{"formula": "Sn3S2Se4", "case": "freestanding sheet, under an in-plane biaxial strain of +0.8%", "xc": "optB88-vdW", "computed smallest direct gap [eV]": 0.836}
{"formula": "GeSi2", "sg": "Imm2", "xc": "GW (G₀W₀@PBE)", "computed smallest direct gap [eV]": 1.552}
{"formula": "AlN", "sg": "No. 225", "xc": "GW (G₀W₀@PBE)", "computed smallest direct gap [eV]": 7.135, "observed": "AlN (F-43m): smallest direct gap 5.93 eV (film, spectroscopic ellipsometry)"}
{"formula": "CaSe2", "sg": "No. 139", "case": "+2% [001] uniaxial strain", "xc": "rVV10", "remark": "doubtful: the gap is so narrow that the bands may be crossed or inverted", "computed smallest direct gap [eV]": 0.327}
{"formula": "SrZn2P2", "sg": "P-3m1", "case": "+1.5% shear strain between [11-20] and [0001]", "xc": "HSE06@PBE", "computed smallest direct gap [eV]": 1.768, "observed": "unstrained SrZn2P2 (P-3m1): smallest direct gap 1.89 eV (powder, diffuse reflectance)"}
{"formula": "K2NiF4-type Sr2HfO4", "case": "under biaxial strain of -1.6% in the (100) plane", "xc": "HSE06@PBE", "computed smallest direct gap [eV]": 5.611}
{"formula": "H2PbMoO6", "sg": "No. 148", "xc": "HSE06@PBE", "computed smallest direct gap [eV]": 2.222}
{"formula": "rock-salt RbI", "sg": "No. 225", "case": "pressurized to 0.5 GPa", "xc": "GW (G₀W₀@LDA)", "computed smallest direct gap [eV]": 5.933, "observed": "RbI (rocksalt, Fm-3m) at ambient pressure: band gap 6.1 eV"}